DFT results

crystal & symmetry & theory & remark & result & measured \\
\hline
orthorhombic VIr & - & BEEF-vdW & - & lattice constant a 5.828 Å; lattice constant b 6.768 Å; lattice constant c 2.818 Å & a = 5.791, b = 6.756, c = 2.796 Å (diffraction, on the paper's own axes) \\
IrSi$_{3}$ & No. 186 & rVV10 & - & magnetic moment 0.00 μB per atom & - \\
alpha-CsCl & Pm-3m & PBEsol & - & lattice constant a 4.069 Å & a = 4.12 Å (CsCl type, from d-spacing of (100), powder X-ray diffraction) \\
Rb$_{2}$CuVS$_{4}$ & No. 70 & LAK & - & lattice constant a 5.487 Å; lattice constant b 13.458 Å; lattice constant c 23.461 Å & a = 5.448, b = 13.31, c = 23.431 Å (293 K, diffraction, on the paper's own axes) \\
rutile RuO$_{2}$ & - & revPBE & - & lattice constant a 4.552 Å; lattice constant c 3.127 Å & a = 4.49, c = 3.106 Å \\
α-Bi$_{2}$O$_{3}$ & - & rev-vdW-DF2 & - & lattice constant a 5.910 Å; lattice constant b 8.138 Å; lattice constant c 7.479 Å; cell angle β 112.42 degrees & a = 5.849, b = 8.166, c = 7.51 Å (monoclinic alpha, P21/c setting, on the paper's own axes) \\
1T-VSe$_{2}$ & - & PBE0 & without LO-TO splitting & highest zone-center phonon 342 cm⁻¹ & - \\
NaBaP$_{3}$O$_{9}$ & No. 19 & rVV10 & - & formation energy -2.49 eV per atom & - \\
K2EuGeSe5 & P21/c & r2SCAN+D3 & - & spin moment of Eu 6.82 μB & - \\
rhombohedral NdAlO$_{3}$ & - & B3LYP & - & formation energy -3.56 eV per atom & formation enthalpy -1794.1 kJ/mol (perovskite, 298 K) \\
La4InSbS9 & P41212 & r2SCAN0 & - & formation energy -2.00 eV per atom & - \\
Bi2ZnB2O7 & Pba2 & r2SCANh & - & bulk modulus 104 GPa & - \\
alpha-Cr$_{2}$O$_{3}$ & - & B3LYP & the highest polar mode's & TO phonon at Γ 594 cm⁻¹ & - \\
ZrI$_{3}$ & No. 59 & rVV10 & - & volume 38.0 Å³ per atom & ZrI3 (P63/mcm): volume 37.78 Å³/atom (diffraction) \\
tetragonal Fe$_{2}$B & - & PBEsol & - & formation energy -0.35 eV per atom & formation enthalpy -71.2 kJ/mol (tetragonal) \\
CsCl-type NH$_{4}$Cl & No. 215 & r2SCAN0 & - & calculated least direct gap 7.60 eV & - \\
defect pyrochlore AgSbO$_{3}$ & - & r2SCAN+D3 & - & volume 13.5 Å³ per atom & volume 13.44 Å³/atom (298 K, diffraction) \\
siderite (FeCO$_{3}$) & No. 167 & r2SCANh & in its own antiferromagnetic order & magnetic moment 0.00 μB per atom & - \\
zinc-blende BAs & - & HSE06 & - & isotropic shear modulus 139 GPa; isotropic Young's modulus 317 GPa; isotropic Poisson's ratio 0.137; elastic constant C11 296 GPa; elastic constant C12 70.5 GPa; elastic constant C13 70.5 GPa & shear modulus 128 GPa (zincblende, single crystal, averaged), Young's modulus 388 GPa (cubic, single crystal), Poisson's ratio 0.22 (cubic), C11 291 GPa (single crystal, 295 K, picosecond interferometry), C12 79.5 GPa (cubic, single crystal, 298 K) \\
sodium beta-alumina (NaAl$_{11}$O$_{17}$) & - & r2SCAN+rVV10 & - & cohesive energy 6.40 eV per atom & - \\
LiCuVO4 & Imma & revPBE+D3 & in its own antiferromagnetic order & magnetic moment 0.00 μB per atom & saturation moment per atom 0.1643 μB (single crystal, in a saturating field, along c, 1.3 K, pulsed-field magnetisation) \\
double perovskite Ba$_{2}$NiWO$_{6}$ & - & revPBE & - & formation energy -2.14 eV per atom & - \\
Rb(H$_{2}$SeO$_{3}$)(HSeO$_{3}$) & No. 19 & MS2 & - & volume 14.2 Å³ per atom & volume 13.74 Å³/atom (diffraction) \\
BaTi$_{5}$O$_{11}$ & No. 14 & PBE & - & electronic permittivity 5.87 & - \\